Calculated properties

B27 FeB; DFT-LDA; cell volume per atom: 8 A^3/atom [measured: volume 8.23 Å³/atom (300 K, diffraction)]
Ni2Cu3Ag3 in P-6m2; DFT (PBEsol); density of states N(E) averaged over approximately EF ± 0.2 eV: 0.516 states/eV per atom
Mg2Zn5O7 in R3m; PET-OMAD-S+D3(BJ) (machine-learned potential); cell volume per atom: 12 A^3/atom
ordered Al0.5In0.5N in C2/m; PET-OMAD-S (machine-learned potential); cell volume per atom: 11 A^3/atom